Computed values

| Crystal | Space group | Case | experiment | Method | Result |
|---|---|---|---|---|---|
| rhombohedral Ni4CaO8 | R-3m | (0001) in-plane biaxial strain of -2.4% | - | DFT (PBE) | lattice constant a 5.602 Å; lattice constant c 17.00 Å; density 4.343 g/cm³; mean distance to the nearest neighbour 1.932 Å; shortest distance from Ni to its first shell of neighbours 1.885 Å; longest distance from Ni to its first shell of neighbours 1.968 Å |
| fct FePt | - | pressurized to 1.5 GPa | FePt (CuAu type (L1_0), P4/mmm) at ambient pressure: a = 2.719, c = 3.722 Å (primitive tetragonal cell, c/a = 1.369); FePt (tetraferroplatinum, tetragonal, P4/mmm) at ambient pressure: density = 15.16 g/cm³ | DFT (PBEsol) | lattice constant a 3.165 Å; lattice constant c 2.691 Å; density 15.46 g/cm³; mean distance to the nearest neighbour 2.611 Å; shortest distance from Fe to its first shell of neighbours 2.611 Å; longest distance from Fe to its first shell of neighbours 2.691 Å |
| trigonal NiCoMn | P3m1 | (0001) in-plane biaxial strain of +1.5% | - | DFT (PBEsol) | lattice constant a 2.467 Å; lattice constant c 5.937 Å; density 9.158 g/cm³; mean distance to the nearest neighbour 2.401 Å; shortest distance from Co to its first shell of neighbours 2.373 Å; longest distance from Co to its first shell of neighbours 2.485 Å |
| LiNbO3-type TaLiO3 | - | uniaxial [11-20] strain of -1% | unstrained TaLiO3 (ferroelectric rhombohedral R3c): a = 5.154, c = 13.776 Å (300 K, hexagonal setting, neutron powder diffraction); unstrained TaLiO3 (trigonal (3m), R3c): density = 7.46 g/cm³ (single crystal) | DFT (PBEsol) | lattice constant a 5.137 Å; lattice constant c 13.82 Å; density 7.485 g/cm³; mean distance to the nearest neighbour 1.939 Å; shortest distance from O to its first shell of neighbours 1.917 Å; longest distance from O to its first shell of neighbours 2.286 Å |